ternary skutterudite Ge3Ir2S3 in R-3 / HSE06, with r²SCAN's spin-orbit correction / calculated absorber band gap in the cell 1.58 eV
CsPr(TeO3)2 in P-3m1 / r²SCAN+rVV10 (remark: 4f moments left out) / net spin moment 0.00 μ_B/atom
Mg2Co5B4 in Pbam / r²SCAN / net spin moment 0.32 μ_B/atom
spinel MnFe2O4 in Fd-3m / derived from the RPA on the spins' coupling (on r²SCAN+U's orbitals) / absolute RPA energy difference between the ferromagnetic state and the lowest-energy competing magnetic order 161 meV per magnetic atom
antimonselite (antimony triselenide) / diffusion Monte Carlo on cohesion (with LDA's fixed nodes) / DMC atomization energy per atom 2.80 eV/atom [experiment: cohesive energy 2.82 eV per atom (heats of formation)]
Li4ScF7 in P-1 / r²SCAN / ΔEf -3.44 eV/atom
2H-NbS2 in P63/mmc / r²SCAN+rVV10 / net spin moment 0.00 μ_B/atom
Zr23S32 in P1, (110) facet / r²SCAN / γ_surf 0.68 J m-2
SrBi2O6 in P-31m / r²SCAN+rVV10 / theoretical density 7.03 g/cc / energy relative to competing phases 34 meV atom⁻¹ / E_coh 4.23 eV/atom
tetragonal lanthanum vanadate / r²SCAN / incompressibility 115 GPa [experiment: LaVO4 (I41/amd): bulk modulus 93 GPa (nanostructure, high-pressure XRD)]
LiFe2I6 in C2/c, (100) facet / r²SCAN / γ_surf 0.05 J m-2
MgPdTe in F-43m / r²SCAN / shear modulus 24 GPa / E 66 GPa